{"formula": "HgGaF4", "sg": "P-1", "xc": "r2SCAN+D3(BJ)", "calculated E_gap [eV]": 2.92}
{"formula": "NiZnGa", "sg": "Pmmm", "xc": "HSE06", "mean atomic volume [Å³ per atom]": 15.0}
{"formula": "YGaO2Te", "sg": "P4mm", "xc": "LDA", "mean atomic volume [Å³ per atom]": 17.5}
{"formula": "Ru3Al2Si", "sg": "Cmmm", "xc": "HSE06", "bulk elastic modulus [GPa]": 249}
{"formula": "CuAlGe", "sg": "F-43m", "xc": "AM05", "electronic DOS in a window of about ±0.2 eV centered on the Fermi energy [states/eV per atom]": 0.210, "average vF [10⁵ m/s]": 7.547}
{"formula": "Ag2ZnSiO4", "sg": "Pc", "lab value": "volume = 12.98 Å³/atom (diffraction)", "xc": "HSE12", "mean atomic volume [Å³ per atom]": 13.1}
{"formula": "Zr4GaSi", "sg": "I422", "xc": "LDA", "electronic DOS in a window of about ±0.2 eV centered on the Fermi energy [states/eV per atom]": 0.784}
{"formula": "CaAu2", "sg": "Imma", "case": "on the lattice of CaZn2", "xc": "r2SCAN+D3(BJ)", "calculated E_gap [eV]": 0.00}
{"formula": "YSeF (yttrium fluoroselenide)", "sg": "P-6m2", "xc": "HLE16", "ε∞ (isotropic average)": 6.035, "directionally averaged long-wavelength refractive index": 2.457}
{"formula": "alpha-Bi2SeO5", "case": "+1.6% biaxial strain in the (100) plane", "xc": "AK13", "calculated minimum direct energy gap [eV]": 3.907}
{"formula": "Ti3O", "sg": "R-3c", "xc": "HSE06", "remark": "without LO-TO splitting", "highest-frequency Γ mode without LO–TO splitting [cm-1]": 544}
{"formula": "Zn4SeTe3", "sg": "R3m", "xc": "PBEsol", "mean atomic volume [Å³ per atom]": 26.5}